Simulation summary

Zr4Si2CN [P-3m1] (-2.25% biaxial strain in the (0001) plane) was studied in optB86b-vdW, where its average volume per atom equals 15.3 Å^3/atom.
Within GGA-PBEsol, wurtzite BeO [P63mc] (-2% biaxial strain in the (10-10) plane) is found to have an average volume per atom of 6.7 Å^3/atom. When unstrained BeO (P63mc) is measured, the volume is 6.90 Å³/atom (diffraction).
CsAgSiC [Ama2] was studied in AM05 (remark: doubtful: it relaxed to a cell whose proportions differ from the given one's by over 8%), where its average volume per atom equals 39.1 Å^3/atom.
Within optPBE-vdW, InGaAsSb [P4mm] is found to have an average volume per atom of 27.5 Å^3/atom.